Computed values

When a $\mathrm{C_{O}}$ center (next to 1 Sn) in Ruddlesden-Popper Ba$_{2}$SnO$_{4}$ (x_C = 25%) is calculated with DFT-LDA, the total magnetic moment per cell is 2 Bohr magnetons and the maximum site-projected spin moment is 1.144 Bohr magnetons. When CoPd (P3m1) is calculated with HSE (remark: doubtful: the cells may be in different spin or electronic states, so their differences needn't come from the stated change), the total magnetic moment per cell is 27.82 Bohr magnetons and the maximum site-projected spin moment is 2.384 Bohr magnetons. As measured, Co0.5Pd0.5 (alloy, Fm-3m) has an ordered moment of 1.97 μB (for Co, magnetic diffuse neutron scattering). We ran GGA-PBEsol on a $\mathrm{Bi_{Se}}$ center (site 4 of 4) in ordered CdSe$_{0.5}$Te$_{0.5}$ (#8) (on 1 of 8 sublattice sites) (remark: doubtful: the moment doesn't fit the electron count, so bands are partly filled on this k-mesh) and found that its total magnetic moment per cell is 0.557 Bohr magnetons and its maximum site-projected spin moment is 0.141 Bohr magnetons. When Sn substituting for Au in AuPO4 (C2/c) (1 in 6) is calculated with r²SCAN, the total magnetic moment per cell is 1 Bohr magnetons and the maximum site-projected spin moment is 0.514 Bohr magnetons. We ran r²SCAN on a $\mathrm{Ga_{Sn}}$ center in UAu$_{2}$Sn (#166) (on 1 of 8 sublattice sites) and found that its total magnetic moment per cell is 0.000 Bohr magnetons. When a neutral $\mathrm{Va_{Sr}}$ center in SrVP$_{2}$O$_{8}$ (#12) (48 atoms/cell) is calculated with GGA-PBEsol, the total magnetic moment per cell is 2 Bohr magnetons and the maximum site-projected spin moment is 0.506 Bohr magnetons. When a neutral $\mathrm{v_{Zn}}$ center in Ca$_{3}$ZnO$_{4}$ (#65) (32 atoms/cell) is calculated with GGA-PBEsol (remark: doubtful: the moment doesn't fit the electron count, so bands are partly filled on this k-mesh), the total magnetic moment per cell is 1.836 Bohr magnetons and the maximum site-projected spin moment is 0.231 Bohr magnetons. When a vanadium substitutional on Hf in HfZr$_{2}$SnSe$_{8}$ (#164) (on 1 of 4 sublattice sites) is calculated with r²SCAN (remark: doubtful), the total magnetic moment per cell is 1.031 Bohr magnetons. We ran TASK on a $\mathrm{W_{Sc}}$ center in 2H-ScCuO$_{2}$ (#194) (on 1 of 8 sublattice sites) and found that its total magnetic moment per cell is 3 Bohr magnetons and its maximum site-projected spin moment is 2.317 Bohr magnetons. We ran HSE on the V_In^{0} defect in Fr2AgInCl6 (Fm-3m) (40-atom simulation cell) (remark: doubtful) and found that its total magnetic moment per cell is 3 Bohr magnetons. When Cl_S in stannite CZGS (I-42m) (3.12% Cl-doped) is calculated with r²SCAN, the total magnetic moment per cell is 1 Bohr magnetons and the maximum site-projected spin moment is 0.197 Bohr magnetons. We ran BEEF-vdW on a neutral $\mathrm{Hf_{Zn}}$ center in ZnHfN$_{2}$ (#122) (32 atoms/cell) (remark: doubtful: the moment doesn't fit the electron count, so bands are partly filled on this k-mesh) and found that its total magnetic moment per cell is 1.702 Bohr magnetons and its maximum site-projected spin moment is 0.262 Bohr magnetons.